First-principles data

compound; symmetry; case; theory; result; experimental value
Na2Zn2Se3; C2/c, monoclinic; -; r2SCAN with independent particles and HSE06's gap, at long wavelengths; "independent-particle birefringence Δn in the long-wavelength limit 0.053; static refractive index in the independent-particle approximation 2.26"; -
BaPtBi; P-6m2, hexagonal; -; r2SCAN+rVV10; "shear elastic modulus 20 GPa; tensile modulus 54 GPa"; -
Hf2NiAs; P21/m; -; r2SCAN+rVV10; calculated band gap 0.00 eV; -
chalcopyrite magnesium germanium phosphide; -; -; HSE06 hybrid DFT; net magnetization 0.00 μB per atom; -
La6ZnSi2; Immm, orthorhombic; -; revTPSS; "volumetric mass density 6.04 g/cm³; total density of states (TDOS) at EF 1.01 per eV per atom"; -
Th2AsTe; R-3m, rhombohedral; spin-orbit: if heavy; the Boltzmann equation for a metal (on r2SCAN's electron-phonon coupling, with PBEsol's spin-orbit correction); "ρph(300 K) 35.82 uOhm cm; electrical resistivity due to phonon scattering at 300 K in the direction of highest conductivity (r²SCAN plus any spin-orbit coupling correction) 30.26 uOhm cm; r2SCAN electrical resistivity anisotropy ratio (max/min, including any SOC correction) 1.87; r2SCAN electron mean free path at 300 K, including any spin-orbit correction 4.5 nm; Drude relaxation time at 300 K (r2SCAN, with any spin-orbit correction) 8.0 fs; r2SCAN resistivity of a square wire of width 8 nm at 300 K, including any spin-orbit correction 43.9 uOhm cm"; -
A-site-ordered perovskite YCu3Mn4O12; Im-3, cubic; -; r2SCAN+U; "shear elastic modulus 111 GPa; tensile modulus 286 GPa"; -
CdInAsS; R3m, rhombohedral; -; r2SCAN+rVV10; "direction-averaged CLTE at 300 K (full QHA with r2SCAN) 5.1 ×10⁻⁶ K⁻¹; proportion of the positive part of the thermal expansion coefficient α at 300 K cancelled by phonons with Grüneisen parameter γ < 0, from the r2SCAN functional 35 %; largest principal thermal expansion coefficient at 300 K calculated with r2SCAN 5.2 ×10⁻⁶ K⁻¹; r²SCAN coefficient of thermal expansion along the direction of lowest expansion at 300 K 4.3 ×10⁻⁶ K⁻¹; linear CTE along the least expanding axis at 300 K calculated with r2SCAN including van der Waals interactions 4.3 ×10⁻⁶ K⁻¹"; -
Sc3Rh4Zn; R-3m, rhombohedral; -; r2SCAN meta-GGA; net magnetization 0.00 μB per atom; -
La4Ni3Sb8; I-42m, tetragonal; -; r2SCAN+rVV10; "shear elastic modulus 34 GPa; tensile modulus 89 GPa"; -
Cu2MoO5; C2/m, monoclinic; -; r2SCAN+U; "phonon mean free path at 50% cumulative lattice thermal conductivity at 300 K (BTE, r2SCAN+U) 10.1 nm; Γ_4ph/Γ_total of heat-carrying phonons at 300 K (r2SCAN+U, BTE) 26.0 %; Δκ_lat/κ_lat on full isotopic enrichment of every element (r2SCAN+U, 300 K) 0.3 %"; -
bismuth-V; -; -; r2SCAN+rVV10; mean atomic volume 30.6 Å3/atom; Bi (R-3m): volume 35.38 Å³/atom (diffraction)